Computed values

When MgBe3Te4 (P-43m) is calculated with r2SCAN, the mean atomic volume is 25 Å³ per atom.
When tetragonal Hf₂Mo (#123) is calculated with PBEsol, the mean atomic volume is 19 Å³ per atom.
When Ga4PAsSb2 (Pmm2) is calculated with LDA, the mean atomic volume is 24 Å³ per atom.
When orthorhombic CdHg₄Te₅ (#44) is calculated with Stillinger-Weber (force field), the mean atomic volume is 34 Å³ per atom.
When rhombohedral CdAt₂ (#166) (at a pressure of 1 GPa) is calculated with optB88-vdW, the mean atomic volume is 39 Å³ per atom.
When Ga4As2BiP (I-4) is calculated with PET-OMat-S (machine-learned potential), the mean atomic volume is 25 Å³ per atom.
When Cs2HgClBr3 (Immm) (-0.5% biaxial strain in the (100) plane) is calculated with r2SCAN, the mean atomic volume is 39 Å³ per atom.
When VPt (P4/mmm) (+1% uniaxial strain along [001]) is calculated with r2SCAN, the mean atomic volume is 14 Å³ per atom. As measured, unstrained VPt (P4/mmm) has a volume of 14.08 Å³/atom (diffraction).